Computed values

crystal & space group & case & theory & remark & result & experimental value \\
\hline
orthorhombic BeHg3S2Se2 & Fmm2 & - & SevenNet-0+D3(BJ) (machine-learned potential) & - & softest optical mode frequency at q = 0 (negative if unstable) 22.73 cm^-1 & - \\
orthorhombic Cd4MgS2Se3 & Imm2 & biaxially strained by +1.5% in the (001) plane & r2SCAN & - & static dielectric constant 9.1 & - \\
orthorhombic AuPd & Pmma & - & PBEsol & - & vt (polycrystal) 1.750 km s⁻¹; θD from elastic constants 234.7 K & - \\
Na2SeI4 & I4/mmm & - & r2SCAN & - & E_f -0.88 eV atom⁻¹ & - \\
MnFeCo2Ni6 & Pm & - & HSE06 & doubtful: the cell isn't fully relaxed & mean density of states in a window of roughly ±0.4 eV centred on EF 0.336 states/eV per atom; spin polarisation in the vicinity of the Fermi level -34.89 %; largest atomic spin magnetic moment 3.936 Bohr magnetons & - \\
tetragonal ClHTl & I4/mmm & - & LDA & doubtful & hole eff. mass (directional harmonic avg.) 0.774 m_0 & - \\
Ta3Nb & Fm-3m & - & HSE06 & - & computed bandgap 0.00 eV & - \\
bcc tantalum metal & - & - & HSE06 & - & mean density of states in a window of roughly ±0.2 eV centred on EF 1.065 states/eV per atom; Fermi velocity averaged over the Fermi surface 7.097 10⁵ m/s & - \\
rhombohedral Al7As2Sb5 & R3m & - & PBEsol & - & computed lowest direct bandgap 0.357 eV & - \\
tetragonal N4TaTi2Zr & I4/mmm & - & PBEsol & - & softest optical mode frequency at q = 0 (negative if unstable) 158.6 cm^-1; ab-plane electron-phonon resistivity at 300 K 23.06 μΩ cm; phonon contribution to the c-axis resistivity at 300 K 21.88 μΩ cm; electron-phonon interaction constant lambda 1.130; electronic MFP λe (T = 300 K) 2.595 nm & - \\
trigonal C8Ge3Sn & P3m1 & - & r2SCAN & - & D_calc 5.629 g/cc; mean NN distance 1.791 Å; lattice parameter along the a axis 3.114 Å; unit cell dimension c 15.20 Å; average distance from the C site to its 4 nearest neighbors 1.877 Å & - \\
rhombohedral GeSc2Se6Si & R3 & biaxially strained by -4.5% in the (0001) plane & rVV10 & - & computed bandgap 0.62 eV & - \\
tetragonal Ga2YZn2 & I4/mmm & - & r2SCAN & without LO-TO splitting & highest optical phonon frequency at Γ 257 cm^-1 & - \\
γ-TiAl & P4/mmm & - & r²SCAN+rVV10 & - & volume per atom 16.0 Å³/atom & - \\
tetragonal GeNi2PdPtSi & P4mm & -2.4% [110] uniaxial strain & r2SCAN & - & computed bandgap 0.00 eV & - \\
orthorhombic GaInO8W2 & Imm2 & at a pressure of 6 GPa & AM05 & - & mean density of states in a window of roughly ±0.4 eV centred on EF 0.438 states/eV per atom & - \\
Al2SbAs & P4/mmm & -1.2% uniaxial strain along [110] & r²SCAN+SOC & - & volume per atom 20.9 Å³/atom & - \\
alpha-IrV & - & - & LDA & - & mean density of states in a window of roughly ±0.2 eV centred on EF 0.659 states/eV per atom; Fermi velocity averaged over the Fermi surface 2.921 10⁵ m/s & - \\
hexagonal C2Hf4InLi & P-6m2 & - & LDA & - & computed bandgap 0.00 eV & - \\
tetragonal BaCaIn2O2Sr4 & I4/mmm & +1.12% [001]/[100] shear strain & r2SCAN & - & softest optical mode frequency at q = 0 (negative if unstable) 21.63 cm^-1 & - \\
tetragonal CaCu2GeSe4 & I-42m & - & HSE06 & - & volume per atom 24.3 Å³/atom & - \\
Ti3Zr3Au2 & R32 & on the lattice of Ti3Nb3Au2 & rev-vdW-DF2 & - & computed bandgap 0.00 eV & - \\
NbCoSi & F-43m & +4.5% uniaxial strain along [111] & BEEF-vdW & - & computed lowest direct bandgap 0.973 eV & - \\
TiCoPtAl & I-4m2 & - & PBEsol & doubtful: the average over energy may be far from the value at the Fermi level itself, and can even change the other way & mean density of states in a window of roughly ±0.2 eV centred on EF 0.484 states/eV per atom & - \\
cubic Ga3Sn & Pm-3m & - & HISS & - & computed bandgap 0.00 eV & - \\
rock-salt zirconium mononitride & Fm-3m & biaxially strained by -2.4% in the (111) plane & HSE06 & - & computed bandgap 0.00 eV & unstrained ZrN (Fm-3m): band gap 0 eV (a metal, no gap) \\
tetragonal AuBa2InO4 & P4/mmm & - & r2SCAN & - & volume per atom 18.5 Å³/atom & - \\
monoclinic BaIn2Se3Te & C2 & - & r2SCAN & - & softest optical mode frequency at q = 0 (negative if unstable) 33.18 cm^-1; average high-frequency dielectric constant 6.054; long-wavelength refractive index n∞ averaged over polarisation directions 2.461 & - \\
orthorhombic barium platinate & Cmcm & - & PBEsol & - & volume per atom 13.5 Å³/atom & - \\
Zr2Ru3Sn & P-3m1 & - & PET-OMat-S (machine-learned potential) & - & modulus of rigidity (Hill average) 90.90 GPa; VRH-averaged elastic modulus E 233.5 GPa; elastic modulus C11 298.9 GPa; elastic modulus C12 117.0 GPa; elastic modulus C13 125.6 GPa; elastic modulus C33 289.7 GPa & - \\
monoclinic Mg2Nb2Se7 & C2/m & - & r2SCAN & - & effective mass of electrons 0.35 m_0 & - \\
tetragonal HfO8Si2Ti & I-4m2 & - & r2SCAN & - & D_calc 5.537 g/cc; mean NN distance 1.693 Å; lattice parameter along the a axis 6.449 Å; unit cell dimension c 5.921 Å; average distance from the Ti site to its 8 nearest neighbors 2.121 Å & - \\